DFT results

crystal  space group  case  method  remark  result  measured
RuNb5  P4/mmm  V_Ru^×, 24-atom host supercell  DFT-PBEsol  -  D(E) averaged from about 0.4 eV below to about 0.4 eV above EF 0.974 states/eV per atom  -
SrBi2O4  R-3m  sheet, 2 layers  rev-vdW-DF2  -  ionization potential (IP) 4.69 eV  -
stannite-type InMn2CuSe4  -  -  DFT-r2SCAN  -  cell length a 5.815 Å; lattice parameter c 11.68 Å  a = 5.811, c = 11.574 Å (powder X-ray diffraction)
InZnF6  R-3  (11-20) surface, 13.2 Å thick film  DFT-HSE06  -  work function Φ 10.91 eV  -
Al2Cu3Ti  P63/mmc  V_Al^×, 48-atom supercell, referenced to the pure elements  DFT-r2SCAN  -  ΔEf 1.75 eV  -
ordered In0.5Al0.5P0.25As0.75  Pmm2  -  DFT-HSE06  -  theoretical largest Eg near the Fermi energy 1.679 eV; theoretical energy gap between occupied and unoccupied states 1.679 eV  -
AuFeLa3  C2/m  -  MACE-MPA-0 (machine-learned potential)  -  incompressibility 19 GPa  -
RhBi2  P21/c  (001) surface, 6.2 Å film  DFT-PBEsol  -  work function Φ 3.86 eV  -
NiPdK2H6  P-3m1  Cu_Ni, 1/6 substitution  HISS  -  D(E) averaged from about 0.4 eV below to about 0.4 eV above EF 0.059 states/eV per atom  -
Zn7S6Se  R3m  V_S^× (site 2 of 6), 42-atom supercell, referenced to the pure elements  DFT-HSE06  -  ΔEf 4.03 eV  -
ordered HfPt6Al0.5Ga0.5  I4/mmm  -  DFT-PBEsol  -  polycrystalline longitudinal sound velocity 4.479 km/s; polycrystalline shear wave velocity 2.262 km/s; θD from elastic constants 304.5 K  -
Ni2HfSi2  I4/mmm  Ag_Hf, 1/5 substitution  rev-vdW-DF2  -  D(E) averaged from about 0.4 eV below to about 0.4 eV above EF 0.537 states/eV per atom  -
KBrF6  R-3m  Rb substituting for K, 1 in 8  PET-OMat-S (machine-learned potential)  -  energy of substitution -0.08 eV  -
Al4Cu  R-3m  (10-11) surface, 12.1 Å thick film  DFT-HSE06  doubtful: it includes the strain energy of another functional's geometry  surface energy σ 1.00 J/m^2  -
hafnium triselenide (HfSe3)  P21/m  -  r²SCAN+D3(BJ)  -  cell length a 5.398 Å; b 3.725 Å; lattice parameter c 9.457 Å; conventional unit-cell parameter β 97.56 deg  a = 5.379 Å (295 K, powder X-ray diffraction, on the paper's own axes)
Pt3NiAl5  P3m1  -  DFT-PBEsol  -  D(E) averaged from about 0.4 eV below to about 0.4 eV above EF 0.532 states/eV per atom  -
A15 V3Ge  Pm-3n  -  DFT-PBEsol  -  D(E) averaged from about 0.4 eV below to about 0.4 eV above EF 1.289 states/eV per atom  -
Pd4Hf3Ge2Si2  C2/m  Ta_Hf (13-fold site), 1/9 substitution  DFT-r2SCAN  -  cell length a 7.878 Å; b 13.19 Å; lattice parameter c 3.961 Å; mean dopant-site bond length (CN = 13) 2.929 Å; change in cell volume per atom -0.575 %  -
Pt5W  R32  V_Pt^× (next to 9 Pt and 3 W), 24-atom host supercell, W-rich regime  DFT-HSE06  doubtful: it includes the strain energy of another functional's geometry  ΔEf 1.39 eV  -
Zn2Hg2Cd3S7  R3m  P_S (next to 3 Cd and 1 Hg), with 14.3% phosphorus  r²SCAN+rVV10  doubtful  cell spin magnetic moment 0.347 Bohr magnetons; largest local magnetic moment (spin contribution) 0.193 Bohr magnetons  -
gold (Au)  Im-3m  (311) surface, 12.2 Å thick film  SevenNet-0 (machine-learned potential)  -  surface energy σ 0.63 J/m^2  Au (Fm-3m): mean surface energy 1.39 J/m² (at melting point)
corundum-type indium(III) oxide  -  -  r²SCAN+rVV10  -  average volume per atom 12.6 Å³/atom  volume 12.61 Å³/atom (diffraction)
Pd3V  P63/mmc  -  DFT-r2SCAN  -  D(E) averaged from about 0.2 eV below to about 0.2 eV above EF 0.684 states/eV per atom; spin polarisation in the vicinity of the Fermi level 62.68 %; largest local magnetic moment (spin contribution) 1.405 Bohr magnetons  -
Sn2Al2GaRhSc3  Amm2  (010) surface, 12.0 Å thick film  DFT-HSE06  -  work function Φ 3.75 eV  -